First-principles data

Within LDA, In substituting for Ge (next to 3 Ge and 1 Sn) in SnGe3 (space group P63mc) (1 in 24) is found to have a substitution energy of 0.3 eV. Within WC, a B<sub>Si</sub> center (site 2 of 2) in monoclinic ordered Ge<sub>1.5</sub>Si<sub>1.5</sub>N<sub>4</sub> (space group C2, monoclinic) (1 out of 6) is found to have a net spin moment of the cell of 0.998 μB and a largest spin moment on one atom of 0.131 μB. Within PBEsol, the (100) surface of NbMo (space group Cmmm) (6.5 Å film) (remark: doubtful: it includes the strain energy of another functional's geometry) is found to have a surface energy of 3.5 J/m2. Within PBE+D3(BJ), a free-standing 2D crystal of rhombohedral I<sub>3</sub>Sb (layer count 2) is found to have an electron affinity of 3.9 eV. monoclinic TiW<sub>4</sub> (space group C2/m, monoclinic) was studied in PET-OMat-S (machine-learned potential), where its shear modulus (Hill average) equals 89.94 GPa and its Young's modulus (Hill average) equals 241.0 GPa. Within PBEsol, a neutral V<sub>Sn</sub> center in rutile O<sub>2</sub>Sn (supercell size: 24 atoms) is found to have a net spin moment of the cell of 3.987 μB and a largest spin moment on one atom of 0.607 μB. A neutral W<sub>Se</sub> center (site 2 of 6) in trigonal ordered W<sub>0.25</sub>Mo<sub>0.75</sub>Se<sub>1.5</sub>Te<sub>0.5</sub> (space group P3m1, trigonal) (supercell size: 36 atoms) was studied in rev-vdW-DF2, where its mean outward shift of the defect site's first shell of neighbours equals -0.164 Å and its largest shift of a host atom equals 0.177 Å. An As<sub>Te</sub> center in a sheet of GaSeTeTl (x_As = 11.1%) was studied in PBEsol, where its density of states within about 0.4 eV of the Fermi level equals 0.122 states/eV per atom. Within LDA, a P<sub>Te</sub> center in pyrite-type RhTe<sub>2</sub> (1 out of 16) (remark: doubtful: it includes the strain energy of another functional's geometry) is found to have a substitution energy of 0.1 eV. Pt substituting for Ag in Ag (space group Fm-3m) (1 in 27) was studied in r²SCAN, where its lattice constant a equals 4.095 Å, its mean distance from the doped site to its 12 nearest neighbours equals 2.883 Å and its change in volume per atom equals -0.756 %. Within LDA, the CsCl-type BrRb (110) surface (space group Pm-3m, cubic) (14.4 Å slab) is found to have an electron affinity of 1.7 eV. Within PBEsol, the orthorhombic HfPtSi (001) surface (space group Pnma, orthorhombic) (11.2 Å slab) is found to have a work function of 4.2 eV. Within r²SCAN, the monoclinic BaCClNS (010) surface (space group P2<sub>1</sub>/m, monoclinic) (4.6 Å slab) (remark: doubtful: it includes the strain energy of another functional's geometry) is found to have a surface energy of 0.2 J/m2. A neutral N<sub>i</sub> center in monoclinic ordered Hf<sub>0.6</sub>Zr<sub>0.4</sub>N (space group C2/m, monoclinic) (30-atom supercell, referenced to the pure elements) was studied in r2SCAN+SOC (remark: doubtful: it includes the strain energy of another functional's geometry), where its formation energy equals 2.4 eV. the rhombohedral ordered ZnS<sub>0.5</sub>Se<sub>0.5</sub> (11-20) surface (space group R3m, rhombohedral) (7.8 Å slab) was studied in TPSS (remark: doubtful: it includes the strain energy of another functional's geometry), where its surface energy equals 0.3 J/m2. Within PBE, orthorhombic BCo (space group Pnma, orthorhombic) (remark: doubtful) is found to have a density of states within about 0.2 eV of the Fermi level of 0.181 states/eV per atom. A neutral V<sub>N</sub> center (next to 2 Ge and 1 Si) in monoclinic GeN<sub>2</sub>OSi (space group Cm, monoclinic) (30-atom supercell, referenced to the pure elements) was studied in PET-OMat-S (machine-learned potential), where its formation energy equals 3.5 eV. minrecordite (C<sub>2</sub>CaO<sub>6</sub>Zn) was studied in r²SCAN (remark: doubtful: it includes the strain energy of another functional's geometry), where its formation energy equals -2.0 eV/atom. Within r²SCAN, a Bi<sub>Ge</sub> center in trigonal CGeSn<sub>2</sub> (space group P3m1, trigonal) (1 out of 9) (remark: doubtful: it includes the strain energy of another functional's geometry) is found to have a substitution energy of 1.4 eV. Within HSE06@PBE, the trigonal Al<sub>2</sub>As<sub>3</sub>B (11-20) surface (space group P3m1, trigonal) (9.5 Å slab) is found to have a theoretical smallest direct gap of 1.357 eV. monoclinic ordered Hf<sub>0.4</sub>Zr<sub>0.6</sub>S<sub>2</sub> (space group C2/m, monoclinic) was studied in r²SCAN (remark: doubtful: it includes the strain energy of another functional's geometry), where its formation energy equals -1.8 eV/atom. An In<sub>Ge</sub> center in tetragonal GeHfO<sub>4</sub> (space group I4<sub>1</sub>/a, tetragonal) (1 out of 4) was studied in LDA, where its net spin moment of the cell equals 0.998 μB and its largest spin moment on one atom equals 0.107 μB. Within LDA, P substituting for O (site 1 of 6) in GaAl3O6 (space group Cm) (1 in 18) is found to have a theoretical widest gap near the Fermi level of 2.324 eV and a theoretical gap between filled and empty levels of 0.173 eV. When GaAl3O6 (alloy, R-3c) is measured, the band gap is 7.88 eV (film, XPS energy-loss onset). A neutral V<sub>Ta</sub> center in A15 SbTa<sub>3</sub> (Sb-rich environment, 32 atoms per supercell) was studied in PBE, where its formation energy equals 2.1 eV.